Formula, Space group, Case, Functional, Remark, Result, observed
Hf₂ZrC₃, "Immm, orthorhombic", -, GGA-PBE, -, electronic density of states near the Fermi level (within about 0.2 eV) 0.140 states/eV per atom, -
β-tin Si, -, "(001) slab, 10.6 Å thin film", r²SCAN, doubtful, electronic density of states near the Fermi level (within about 0.2 eV) 0.320 states/eV per atom, -
Sr₂F₃Cl, "R3m, rhombohedral", -, GLLB-SC, -, m_e* 0.54 mₑ, -
SrTe₂, "Pa3̄, cubic", "(001) slab, 7.9 Å thin film", HSE06@PBE, -, computed smallest direct gap 2.395 eV, -
Sc₂AlInN₄, "Pmm2, orthorhombic", -, LDA, -, frequency of the highest optical mode at Γ in the computed cell 674.5 cm^-1, -
Ga₂SeS, "R3m, rhombohedral", "2D form, number of layers: 1", LDA, -, E_f -0.6 eV per atom, -
GaAlSb2, Pmc21, "(010) surface, 15.0 Å film", r²SCAN, -, electron affinity χ 4.0 eV, -
rhombohedral BiI₃, -, "2D form, 3 layers thick", LDA, -, computed E_gap 2.3 eV, "BiI3 (6-layer polytype, R-3): band gap = 2.8 eV (film, 1 layer, scanning tunnelling spectroscopy)"
AgO, "P4₂/mmc, tetragonal", "point defect Li_{Ag}, 25% Li doping", GGA-PBEsol, -, c 5.370 angstrom; average distance from the dopant site to its 4 nearest neighbors 2.025 angstrom; lattice volume change on a per-atom basis -8.767 %, -
3R-WS₂, "R3m, rhombohedral", "2D form, 2 layers thick", rev-vdW-DF2, doubtful, electron affinity χ 4.0 eV, -
MgZn5O6, P3m1, -, AM05, -, m_e* 0.19 mₑ, -
W₂Se₃S, "Cm, monoclinic", "2D form, 2 layers thick", PBE+D3(BJ), -, computed smallest direct gap 1.472 eV, -
Au₂InSn, "Pmn2₁, orthorhombic", "(100) slab, 8.1 Å thin film", GGA-PBE, -, electron work function 4.1 eV, -
MgCdZn3Se5, Imm2, "(100) surface, 6.1 Å film", GGA-PBEsol, -, computed smallest direct gap 1.665 eV, -
In₃GaTeSe₃, "P3m1, trigonal", "point defect Sb_{Se} (site 1 of 3), 1 of 12 replaced", PBE+D3(BJ), "doubtful: the moment doesn't fit the electron count, so bands are partly filled on this k-mesh", total spin magnetic moment of the cell 0.557 Bohr magnetons; maximum local spin moment 0.061 Bohr magnetons, -
chalcopyrite LiInS₂, "I4̄2d, tetragonal", -, revPBE, -, computed largest spacing between adjacent energy levels near the Fermi level 2.371 eV; computed energy separation between the highest filled and lowest empty states 2.371 eV, LiInS2 (Pna21): band gap = 3.59 eV (298 K)